Simulation summary

| crystal | space group | case | functional | remark | result | experimental value |
|---|---|---|---|---|---|---|
| YCu4Zn2 | I4/mmm, tetragonal | - | DFT-r2SCAN | - | DOS within ~0.4 eV of EF 0.405 states/eV per atom | - |
| HfZrRh2Sb2 | R3m | - | DFT (LDA) | - | mean atomic volume 20 Å3/atom | - |
| Al2CO (aluminum monoxycarbide) | P-4m2, tetragonal | - | PET-OMat-S (machine-learned potential) | - | arithmetic mean of the Voigt and Reuss shear moduli 102.3 GPa; Young's modulus (Voigt–Reuss–Hill average) 250.0 GPa; relative total energy (R-3m phase taken as zero) -8.98 meV/atom; isotropic Poisson ratio (VRH) 0.222; polycrystalline longitudinal sound velocity 9.757 km s⁻¹; vt (polycrystal) 5.831 km s⁻¹ | - |
| Rb2AuH5 | I4mm, tetragonal | +3.6% (001) biaxial strain, out-of-plane dimension fixed | WC | without LO-TO splitting | top zone-centre optical mode 2039 cm-1 | - |
| Mg2ScNi3 | P4/mmm, tetragonal | - | HSE12 | - | mean atomic volume 14 Å3/atom | - |
| CsKPdI4 | Pmmm, orthorhombic | - | DFT-PBEsol | doubtful | static dielectric constant ε0 6 | - |
| CoNiCuAl3 | P3m1, trigonal | biaxially strained by -1.6% in the (11-20) plane | DFT-r2SCAN | - | εzz (z normal to the (11-20) plane) 0.994 % | - |
| wurtzite CdO | P63mc | - | r2SCAN+D4 | - | mean atomic volume 16 Å3/atom | CdO (Fm-3m): volume = 12.95 Å³/atom (diffraction) |
| Li2PbGeSeS3 | Cm, monoclinic | - | DFT-HSE06 | - | E_f -0.9 eV per atom | - |
| MgZrN2 | R-3m, rhombohedral | biaxially strained by +2% in the (0001) plane | GLLB-SC | - | calculated lowest direct bandgap 3.534 eV | - |
| Ba2PdAuP2 | Amm2 | - | DFT-PBEsol | - | DOS within ~0.4 eV of EF 0.315 states/eV per atom; maximum zone-centre vibrational frequency of the computational cell 304.9 cm-1 | - |
| Zn2InPN4 | Pmn21, orthorhombic | - | PET-OMat-S (machine-learned potential) | - | arithmetic mean of the Voigt and Reuss shear moduli 82.25 GPa; Young's modulus (Voigt–Reuss–Hill average) 209.4 GPa; isotropic Poisson ratio (VRH) 0.273; polycrystalline longitudinal sound velocity 6.730 km s⁻¹; vt (polycrystal) 3.762 km s⁻¹; elastic-constant Debye temperature TD 546.5 K | - |
| MnS2 (manganese disulfide) | R-3m, rhombohedral | biaxially strained by +2.4% in the (0001) plane | N12 | - | DOS within ~0.2 eV of EF 0.303 states/eV per atom; mean carrier speed at the Fermi energy 1.818 10⁵ m/s; spin polarisation near the Fermi level -48.09 %; maximum local spin moment 2.848 μB | unstrained MnS2 (pyrite, Pa-3): ordered moment = 5 μB (for Mn) |
| Ti3Ru | Immm, orthorhombic | at the lattice parameters of Zr3Ru | DFT-PBEsol | without LO-TO splitting | top zone-centre optical mode 176 cm-1 | - |
| CoRhSi4 | P4/mmm, tetragonal | - | PET-OMAD-S (machine-learned potential) | - | K0 171 GPa | - |
| LaAu5F8 | I-4m2 | on the lattice of LaAg5F8 | DFT-HSE06 | - | calculated lowest direct bandgap 1.991 eV | - |